Simulation summary

When BAs (zinc blende, F-43m) is measured, the bulk modulus is 148 GPa. When w-BAs is calculated with r²SCAN+rVV10, the bulk modulus K is 144 GPa.